First-principles data

Task: estimate the HSE06 result for SnBr2 [I41/amd].
Answer: computed minimum direct band gap 1.72 eV
Experimentally, SnBr2 (Pnma) has a band gap of 3.4 eV (powder, 300 K, diffuse reflectance).

Task: estimate the HSE06 result for PaYO$_4$ [No. 123].
Answer: computed minimum direct band gap 4.34 eV

Q: What does HSE06+D3 give for KLiPbO2 [Cm]?
A: The computed minimum direct band gap is 3.76 eV and the ρ is 5.78 g/cc.

Q: What does HSE06 give for K5NaP2 [P3m1]?
A: The computed minimum direct band gap is 0.92 eV.

Q: What does HSE06 give for NiCs$_2$As$_2$ [No. 63]?
A: The computed minimum direct band gap is 1.83 eV.

Q: What does HSE06 give for TaCuSe$_2$ [No. 186]?
A: The computed minimum direct band gap is 1.52 eV.

Task: estimate the HSE06 result for CuLi$_5$N$_2$ [No. 71].
Answer: computed minimum direct band gap 1.99 eV

Task: estimate the HSEsol result for InOCl [No. 12].
Answer: computed minimum direct band gap 3.84 eV, ρ 4.94 g/cc and energy above the convex hull of competing phases 61 meV/atom
Experiment gives InOCl (Pmmn) a density of 4.64 g/cm³.

Task: estimate the r2SCAN+U result for FeKO$_2$ [No. 19].
Answer: computed minimum direct band gap 3.58 eV

Q: What does HSE06 give for ordered Ba$_{0.5}$Ca$_{0.5}$P$_3$ [No. 8]?
A: The computed minimum direct band gap is 0.32 eV.

Q: What does HSE06 give for LiTcO4 [Fd-3m]?
A: The computed minimum direct band gap is 4.67 eV.

Task: estimate the HSE06 result for chalcopyrite InLiTe$_2$ [No. 122].
Answer: computed minimum direct band gap 2.29 eV, computed E$_g$^SOC 2.00 eV, ρ 4.72 g/cc and energy above the convex hull of competing phases -44 meV/atom
Experimentally, it has a band gap of 1.5 eV (tetragonal, direct), a band gap of 1.46 eV (chalcopyrite) and a density of 4.87 g/cm³ (tetragonal).

Q: What does HSE06 give for BiSr$_4$NTe [No. 107]?
A: The computed minimum direct band gap is 1.60 eV.

Task: estimate the r²SCAN result for Yb2O3 [R-3c].
Answer: computed minimum direct band gap 0.53 eV
In experiments on Yb2O3 (Ia-3), the band gap is 4.9 eV (optical edge).

Task: estimate the HSEsol result for ordered Mg$_{0.75}$Cd$_{0.25}$S [No. 221].
Answer: computed minimum direct band gap 2.23 eV and ρ 3.62 g/cc

Task: estimate the r2SCAN+rVV10 result for BrCl [No. 63] (spin-unpolarized).
Answer: computed minimum direct band gap 2.07 eV

Task: estimate the HSE06 result for Ac3ScTe6 [R-3c].
Answer: computed minimum direct band gap 1.51 eV

Q: What does HSE06 give for Cs$_2$CaO$_4$ [No. 141]?
A: The computed minimum direct band gap is 2.97 eV.

Task: estimate the r2SCAN+rVV10 result for NHCl [P2].
Answer: computed minimum direct band gap 1.95 eV

Q: What does r²SCAN give for TaTlS$_3$ [No. 36] (spin-unpolarized)?
A: The computed minimum direct band gap is 1.07 eV.
As measured, TaTlS3 (Pnma) has an optical gap of 0.78 eV (at an unstated temperature).

Task: estimate the r2SCAN+rVV10 result for LiNaS [No. 129].
Answer: computed minimum direct band gap 3.89 eV

Q: What does HSE06 give for BiSr$_2$Ba$_2$Br$_5$ [No. 71]?
A: The computed minimum direct band gap is 1.83 eV.

Q: What does r²SCAN give for LaB2N3 [P21]?
A: The computed minimum direct band gap is 2.75 eV.

Task: estimate the HSE06 result for Sm$_3$K$_2$H$_3$S$_4$ [No. 164] (remark: 4f levels left out).
Answer: computed minimum direct band gap 2.73 eV